Calculated properties

Crystal, Symmetry, System, expt., Theory, Remark, Result
YHBrI, -, "neutral bromine vacancy (V_Br) in a sheet, supercell of 36 atoms", -, HISS, -, theoretical largest eigenvalue gap in the neighborhood of the Fermi level 2.510 eV; theoretical HOMO-LUMO energy gap ΔEHL 1.516 eV; total magnetization of the cell 1 μ_B
hexagonal zinc sulphide, -, "silicon atom occupying a zinc lattice site (Si_Zn), 1 in every 18 substituted", "undoped ZnS (2H, P63mc): band gap 3.91 eV (2 K, gap at Gamma)", HSE06 hybrid DFT, -, theoretical largest eigenvalue gap in the neighborhood of the Fermi level 1.892 eV; theoretical HOMO-LUMO energy gap ΔEHL 1.892 eV
thortveitite (Sc2Si2O7), C2/m, -, -, HSE06 hybrid DFT, -, theoretical largest eigenvalue gap in the neighborhood of the Fermi level 6.367 eV; theoretical HOMO-LUMO energy gap ΔEHL 6.367 eV
Th3As4, I-43d, -, band gap 0.43 eV (experimental value quoted from the Gmelin handbook), HSEsol, -, theoretical largest eigenvalue gap in the neighborhood of the Fermi level 0.638 eV; theoretical HOMO-LUMO energy gap ΔEHL 0.638 eV
ordered ZnS0.25Te0.75, R3m, "neutral zinc vacancy (V_Zn) (site 4 of 4), supercell of 32 atoms", -, DFT (PBEsol), -, theoretical largest eigenvalue gap in the neighborhood of the Fermi level 0.548 eV; theoretical HOMO-LUMO energy gap ΔEHL 0.000 eV
Zn2OS, I-42d, "selenium atom occupying an oxygen lattice site (Se_O), 1 in every 10 substituted", ZnO0.5S0.5 (alloy): band gap 2.6 eV (film), RS-DDH, -, theoretical largest eigenvalue gap in the neighborhood of the Fermi level 2.687 eV; theoretical HOMO-LUMO energy gap ΔEHL 2.687 eV
FrAgS, Cmcm, -, -, r2SCAN50, -, theoretical largest eigenvalue gap in the neighborhood of the Fermi level 5.078 eV; theoretical HOMO-LUMO energy gap ΔEHL 5.078 eV
CrHg5O6, C2/c, "Ag substituting for Hg (site 1 of 3), 1 in 10", -, HSE06 hybrid DFT, -, theoretical largest eigenvalue gap in the neighborhood of the Fermi level 1.497 eV; theoretical HOMO-LUMO energy gap ΔEHL 1.497 eV; total magnetization of the cell 1 μ_B; largest local magnetic moment (spin contribution) 0.468 μ_B
Pb5Sn2S5Se2, Cm, "neutral Se-on-S antisite (site 2 of 5), 42-atom cell", -, HSE06 hybrid DFT, -, theoretical largest eigenvalue gap in the neighborhood of the Fermi level 0.414 eV; theoretical HOMO-LUMO energy gap ΔEHL 0.414 eV
Hf2SnGeO8, Cmm2, "Pb substituting for Sn, 1 in 4", -, DD-r2SCANH, -, theoretical largest eigenvalue gap in the neighborhood of the Fermi level 4.644 eV; theoretical HOMO-LUMO energy gap ΔEHL 4.644 eV
tetradymite-type Sb2SeTe2, -, "bismuth atom occupying an antimony lattice site (Bi_Sb), 1 in every 14 substituted", "undoped Sb2SeTe2 (R-3m): band gap 0.34 eV (296 K, optical transmission)", TASK, -, theoretical largest eigenvalue gap in the neighborhood of the Fermi level 0.585 eV; theoretical HOMO-LUMO energy gap ΔEHL 0.585 eV
Pb3SnSe2Te2, R3m, "Sb substituting for Te (next to 6 Pb), 1 in 8", -, r2SCAN meta-GGA, -, theoretical largest eigenvalue gap in the neighborhood of the Fermi level 0.429 eV; theoretical HOMO-LUMO energy gap ΔEHL 0.000 eV
YSc4Al3N8, R3m, "arsenic atom occupying a nitrogen lattice site (As_N) (site 7 of 8), 3.12% As substitution", -, HSE06 hybrid DFT, -, theoretical largest eigenvalue gap in the neighborhood of the Fermi level 0.874 eV; theoretical HOMO-LUMO energy gap ΔEHL 0.874 eV
Cs2Hg3Se4, C2/m, "neutral Se-on-Hg antisite (next to 2 Se), 36-atom cell", undoped Cs2Hg3Se4 (Ibam): band gap 2.6 eV, B1WC, -, theoretical largest eigenvalue gap in the neighborhood of the Fermi level 2.031 eV; theoretical HOMO-LUMO energy gap ΔEHL 2.031 eV
K3GeSe3, C2/m, -, -, HSE06 hybrid DFT, -, theoretical largest eigenvalue gap in the neighborhood of the Fermi level 2.850 eV; theoretical HOMO-LUMO energy gap ΔEHL 2.850 eV
Mg2CuGaSe4, I-42m, -, -, DD-r2SCANH, -, theoretical largest eigenvalue gap in the neighborhood of the Fermi level 2.558 eV; theoretical HOMO-LUMO energy gap ΔEHL 2.558 eV
WMo3Se6Te2, Imm2, -, -, PBE0, -, theoretical largest eigenvalue gap in the neighborhood of the Fermi level 1.581 eV; theoretical HOMO-LUMO energy gap ΔEHL 1.581 eV
chalcopyrite ZnGeAs2, I-42d, "Cl substituting for As, 1 in 16", undoped ZnGeAs2 (I-42d): band gap 1.15 eV, HSE06 hybrid DFT, -, theoretical largest eigenvalue gap in the neighborhood of the Fermi level 0.283 eV; theoretical HOMO-LUMO energy gap ΔEHL 0.000 eV
LiTl2SbCl6, C2/m, -, -, HSE06 hybrid DFT, -, theoretical largest eigenvalue gap in the neighborhood of the Fermi level 3.795 eV; theoretical HOMO-LUMO energy gap ΔEHL 3.795 eV
lanthanum fluoride molybdate (LaMoO4F), C2/m, "sulfur atom occupying an oxygen lattice site (S_O) (site 1 of 3), 1 in every 16 substituted", -, rVV10, -, theoretical largest eigenvalue gap in the neighborhood of the Fermi level 2.831 eV; theoretical HOMO-LUMO energy gap ΔEHL 2.831 eV
MgCd5Te6, P2, "neutral Mg-on-Cd antisite (site 1 of 3), 24-atom cell", -, DFT (PBEsol), -, theoretical largest eigenvalue gap in the neighborhood of the Fermi level 1.032 eV; theoretical HOMO-LUMO energy gap ΔEHL 1.032 eV
K2NaBi, P63/mmc, "neutral bismuth vacancy (V_Bi), supercell of 32 atoms", -, r2SCAN meta-GGA, -, theoretical largest eigenvalue gap in the neighborhood of the Fermi level 0.246 eV; theoretical HOMO-LUMO energy gap ΔEHL 0.000 eV
Ga5AlNP5, Pm, "neutral P vacancy (site 5 of 5), 24-atom cell", -, HSE06 hybrid DFT, -, theoretical largest eigenvalue gap in the neighborhood of the Fermi level 0.717 eV; theoretical HOMO-LUMO energy gap ΔEHL 0.000 eV
half-Heusler HfRhAs, -, "neutral native rhodium interstitial (Rh_i), supercell of 24 atoms", -, HSE06 hybrid DFT, "doubtful: the moment doesn't fit the electron count, so bands are partly filled on this k-mesh", theoretical largest eigenvalue gap in the neighborhood of the Fermi level 0.528 eV; theoretical HOMO-LUMO energy gap ΔEHL 0.000 eV; total magnetization of the cell 1.25 μ_B; largest local magnetic moment (spin contribution) 0.689 μ_B
Cd2HgZn3S6, P3m1, "Ga substituting for Zn (site 1 of 3), 1 in 12", -, HSE06 hybrid DFT, -, theoretical largest eigenvalue gap in the neighborhood of the Fermi level 1.312 eV; theoretical HOMO-LUMO energy gap ΔEHL 0.000 eV
CaIn2PbCl6, R3, "neutral native indium interstitial (In_i), supercell of 30 atoms", -, AM05, "doubtful: the moment doesn't fit the electron count, so bands are partly filled on this k-mesh", theoretical largest eigenvalue gap in the neighborhood of the Fermi level 0.894 eV; theoretical HOMO-LUMO energy gap ΔEHL 0.000 eV
CsKO, C2/m, -, -, HSE06 hybrid DFT, -, theoretical largest eigenvalue gap in the neighborhood of the Fermi level 1.688 eV; theoretical HOMO-LUMO energy gap ΔEHL 1.688 eV
Ta2NbSbO10, Cm, -, -, HSE06@PBE, -, theoretical largest eigenvalue gap in the neighborhood of the Fermi level 4.250 eV; theoretical HOMO-LUMO energy gap ΔEHL 4.250 eV
silver thioarsenate (Ag3AsS4), Pmn21, "gallium atom occupying a silver lattice site (Ga_Ag) (site 1 of 2), 1 in every 12 substituted", -, r2SCAN0, -, theoretical largest eigenvalue gap in the neighborhood of the Fermi level 2.457 eV; theoretical HOMO-LUMO energy gap ΔEHL 2.457 eV
Y2Sc4AlN7, R-3m, -, -, GW (G₀W₀@HSE06), -, theoretical largest eigenvalue gap in the neighborhood of the Fermi level 0.952 eV; theoretical HOMO-LUMO energy gap ΔEHL 0.952 eV
2H-cuprous aluminate, -, -, -, DD-r2SCANH, -, theoretical largest eigenvalue gap in the neighborhood of the Fermi level 3.965 eV; theoretical HOMO-LUMO energy gap ΔEHL 3.965 eV
Hf2Zr2S5Se3, P3m1, "neutral lithium interstitial (Li_i), supercell of 36 atoms", -, rVV10, doubtful, theoretical largest eigenvalue gap in the neighborhood of the Fermi level 0.365 eV